{"formula": "GeBiSbSe4", "sg": "I-4m2", "xc": "PBEsol", "ρ [g/cm³]": 6.568, "mean NN distance [angstrom]": 2.807, "cell length a [angstrom]": 5.708, "c [angstrom]": 11.16, "mean distance between the Se site and its first-shell neighbors [angstrom]": 2.847}
{"formula": "CsCl-type rubidium bromide", "xc": "PBE", "ρ [g/cm³]": 3.712, "mean NN distance [angstrom]": 3.635, "cell length a [angstrom]": 4.198, "⟨dNN⟩ (Rb site, 8-fold coordination) [angstrom]": 3.635, "observed": "RbBr (cubic, Fm-3m): density = 3.35 g/cm³ (298 K)"}
{"formula": "Zr4LiAlC2", "sg": "P-6m2", "xc": "PBE", "ρ [g/cm³]": 4.811, "mean NN distance [angstrom]": 2.512, "cell length a [angstrom]": 3.310, "c [angstrom]": 15.39, "⟨dNN⟩ (Li site, 12-fold coordination) [angstrom]": 3.342}
{"formula": "rocksalt titanium carbide", "sg": "Fm-3m", "xc": "PBEsol", "ρ [g/cm³]": 5.009, "mean NN distance [angstrom]": 2.149, "cell length a [angstrom]": 4.298, "⟨dNN⟩ (C site, 2-fold coordination) [angstrom]": 2.149, "observed": "density = 4.938 g/cm³ (NaCl type, X-ray density), a = 4.33 Å"}
{"formula": "Sn2PbSi", "sg": "R3m", "xc": "PBE", "ρ [g/cm³]": 5.847, "mean NN distance [angstrom]": 2.754, "cell length a [angstrom]": 4.529, "c [angstrom]": 22.67, "⟨dNN⟩ (Pb site, 4-fold coordination) [angstrom]": 2.830}
{"formula": "ErNbInC", "sg": "P63mc", "xc": "PBE", "ρ [g/cm³]": 8.684, "mean NN distance [angstrom]": 2.482, "cell length a [angstrom]": 3.321, "c [angstrom]": 15.50, "⟨dNN⟩ (Er site, 3-fold coordination) [angstrom]": 2.434}
{"formula": "HfSi3O8", "sg": "P-4m2", "xc": "r2SCAN", "ρ [g/cm³]": 2.747, "mean NN distance [angstrom]": 1.636, "cell length a [angstrom]": 5.455, "c [angstrom]": 7.938, "⟨dNN⟩ (Hf site, 4-fold coordination) [angstrom]": 1.915}
{"formula": "Sr2HfSnO6", "sg": "I4/m", "xc": "r2SCAN", "ρ [g/cm³]": 7.018, "mean NN distance [angstrom]": 2.171, "cell length a [angstrom]": 5.717, "c [angstrom]": 8.230, "⟨dNN⟩ (Hf site, 6-fold coordination) [angstrom]": 2.060}
{"formula": "cubic perovskite SrNbO3", "sg": "Pm-3m", "xc": "PBEsol", "remark": "doubtful", "ρ [g/cm³]": 5.848}
{"formula": "AgSe", "sg": "Pnma", "xc": "PBE", "ρ [g/cm³]": 6.653, "mean NN distance [angstrom]": 2.577, "cell length a [angstrom]": 19.92, "unit cell dimension b [angstrom]": 8.174, "c [angstrom]": 4.582, "mean distance between the Se site and its first-shell neighbors [angstrom]": 2.788}
{"formula": "rock-salt HfN", "sg": "Fm-3m", "xc": "PBEsol", "ρ [g/cm³]": 14.06, "mean NN distance [angstrom]": 2.248, "cell length a [angstrom]": 4.497, "⟨dNN⟩ (Hf site, 6-fold coordination) [angstrom]": 2.248, "observed": "density = 13.84 g/cm³ (fcc, theoretical density), a = 4.51 Å (cubic, combustion-synthesized powder)"}
{"formula": "Mn3GaP", "sg": "Pm-3m", "xc": "PBE", "remark": "not the ground state", "ρ [g/cm³]": 5.230, "mean NN distance [angstrom]": 2.374, "cell length a [angstrom]": 4.385, "⟨dNN⟩ (P site, 6-fold coordination) [angstrom]": 2.192}
{"formula": "BaFe2HfO6", "sg": "P4/mmm", "xc": "PBE", "ρ [g/cm³]": 7.821, "mean NN distance [angstrom]": 2.041, "cell length a [angstrom]": 3.823, "c [angstrom]": 7.604, "⟨dNN⟩ (Fe site, 6-fold coordination) [angstrom]": 1.924}
{"formula": "HfGe3O8", "sg": "P2", "xc": "PBEsol", "ρ [g/cm³]": 7.328, "mean NN distance [angstrom]": 1.878, "cell length a [angstrom]": 4.546, "unit cell dimension b [angstrom]": 5.348, "c [angstrom]": 4.894, "lattice angle β of the conventional cell [deg]": 92.91}
{"formula": "wurtzite tin carbide", "case": "hexagonal wurtzite as starting point", "xc": "r2SCAN", "ρ [g/cm³]": 6.761, "mean NN distance [angstrom]": 2.182, "cell length a [angstrom]": 3.564, "c [angstrom]": 5.836, "min. NN distance for Sn [angstrom]": 2.182}
{"formula": "NbMoN2", "sg": "Pmma", "xc": "PBE", "ρ [g/cm³]": 8.604, "mean NN distance [angstrom]": 2.202}
{"formula": "simple cubic tin", "xc": "PBE", "ρ [g/cm³]": 6.689, "mean NN distance [angstrom]": 3.089, "cell length a [angstrom]": 3.089, "⟨dNN⟩ (Sn site, 3-fold coordination) [angstrom]": 3.089, "observed": "Sn (white tin, I41/amd): density = 7.3 g/cm³ (293 K)"}
{"formula": "Fe2CuNi5", "sg": "Pmmm", "xc": "PBE", "ρ [g/cm³]": 8.624, "mean NN distance [angstrom]": 2.495, "cell length a [angstrom]": 3.510, "unit cell dimension b [angstrom]": 3.579, "c [angstrom]": 7.185, "⟨dNN⟩ (Cu site, 12-fold coordination) [angstrom]": 2.531}
{"formula": "Ca2TiSnO6", "sg": "Pmm2", "xc": "PBE", "ρ [g/cm³]": 4.382, "mean NN distance [angstrom]": 2.026, "cell length a [angstrom]": 3.952, "unit cell dimension b [angstrom]": 7.864, "c [angstrom]": 4.180, "⟨dNN⟩ (Ca site, 12-fold coordination) [angstrom]": 2.857}
{"formula": "beta-quartz GeO2", "sg": "P6222", "xc": "r2SCAN", "ρ [g/cm³]": 3.546, "mean NN distance [angstrom]": 1.728, "cell length a [angstrom]": 5.369, "c [angstrom]": 5.889, "⟨dNN⟩ (Ge site, 4-fold coordination) [angstrom]": 1.728, "observed": "GeO2 (α, tetragonal, P42/mnm): density = 6.239 g/cm³ (293 K)"}
{"formula": "Ti3Pd3GeSi2", "sg": "P-62m", "xc": "LDA", "ρ [g/cm³]": 7.556, "mean NN distance [angstrom]": 2.483, "cell length a [angstrom]": 6.361, "c [angstrom]": 3.710, "⟨dNN⟩ (Pd site, 12-fold coordination) [angstrom]": 2.744}
{"formula": "ordered AlTe0.25Se0.5S0.25", "sg": "P3m1", "xc": "PBE+D3(BJ)", "ρ [g/cm³]": 3.525, "mean NN distance [angstrom]": 2.472, "cell length a [angstrom]": 3.771, "⟨dNN⟩ (Al site, 4-fold coordination) [angstrom]": 2.498}
{"formula": "GaB3N2As2", "sg": "Pmm2", "xc": "rev-vdW-DF2", "ρ [g/cm³]": 4.164, "mean NN distance [angstrom]": 1.639, "cell length a [angstrom]": 3.172, "unit cell dimension b [angstrom]": 6.385, "c [angstrom]": 5.514, "⟨dNN⟩ (Ga site, 2-fold coordination) [angstrom]": 1.811}
{"formula": "BiI (bismuth monoiodide)", "sg": "P63/mmc", "xc": "PBE+D3(BJ)", "ρ [g/cm³]": 6.103, "mean NN distance [angstrom]": 3.225, "cell length a [angstrom]": 5.720, "c [angstrom]": 6.450, "min. NN distance for Bi [angstrom]": 3.225}
{"formula": "PdRu3Ge4", "sg": "Pm", "xc": "PBEsol", "ρ [g/cm³]": 9.842, "mean NN distance [angstrom]": 2.474, "cell length a [angstrom]": 5.880, "unit cell dimension b [angstrom]": 3.097, "c [angstrom]": 6.486, "lattice angle β of the conventional cell [deg]": 90.47}
{"formula": "L12 Fe3Ga", "sg": "Pm-3m", "xc": "PBE", "ρ [g/cm³]": 8.062, "mean NN distance [angstrom]": 2.585, "cell length a [angstrom]": 3.656, "⟨dNN⟩ (Ga site, 12-fold coordination) [angstrom]": 2.585, "observed": "a = 3.679 Å (diffraction)"}
{"formula": "SrRu2As2", "sg": "I4/mmm", "xc": "PBEsol", "ρ [g/cm³]": 7.646, "mean NN distance [angstrom]": 2.594, "cell length a [angstrom]": 4.169, "c [angstrom]": 10.99, "⟨dNN⟩ (Sr site, 16-fold coordination) [angstrom]": 3.385, "observed": "a = 4.171, c = 11.184 Å (ThCr2Si2-type tetragonal, powder XRD)"}
{"formula": "In4AlBP6", "sg": "P3m1", "xc": "PBEsol", "ρ [g/cm³]": 4.258, "mean NN distance [angstrom]": 2.368, "cell length a [angstrom]": 3.945, "c [angstrom]": 19.76, "mean distance between the P site and its first-shell neighbors [angstrom]": 2.484}
{"formula": "CdHgSe2", "sg": "P-4m2", "xc": "PBEsol", "ρ [g/cm³]": 6.828, "mean NN distance [angstrom]": 2.644, "cell length a [angstrom]": 4.331, "c [angstrom]": 6.105, "⟨dNN⟩ (Se site, 4-fold coordination) [angstrom]": 2.649}
{"formula": "Na3As", "sg": "Fm-3m", "case": "-1.5% uniaxial strain along [110]", "xc": "PBEsol", "ρ [g/cm³]": 2.716, "mean NN distance [angstrom]": 3.048, "shortest center-to-vertex distance in the As coordination polyhedron [angstrom]": 3.047, "longest As–neighbour distance in the first coordination sphere [angstrom]": 3.068, "strain averaged over the two transverse directions [%]": 0.489, "observed": "unstrained Na3As (hexagonal, P63/mmc): density = 2.328 g/cm³"}
{"formula": "La2TiGaO6", "sg": "P4/mmm", "xc": "LDA", "ρ [g/cm³]": 7.104, "mean NN distance [angstrom]": 2.079, "cell length a [angstrom]": 3.854, "c [angstrom]": 7.731, "⟨dNN⟩ (Ga site, 6-fold coordination) [angstrom]": 1.923}
{"formula": "delta′-NbN", "sg": "P63/mmc", "xc": "PBEsol", "ρ [g/cm³]": 8.403, "mean NN distance [angstrom]": 2.215, "cell length a [angstrom]": 2.900, "c [angstrom]": 5.802, "⟨dNN⟩ (Nb site, 6-fold coordination) [angstrom]": 2.215, "observed": "a = 2.968, c = 5.535 Å (δ (NbN II), hexagonal, X-ray powder diffraction); NbN (hexagonal): density = 8.43 g/cm³"}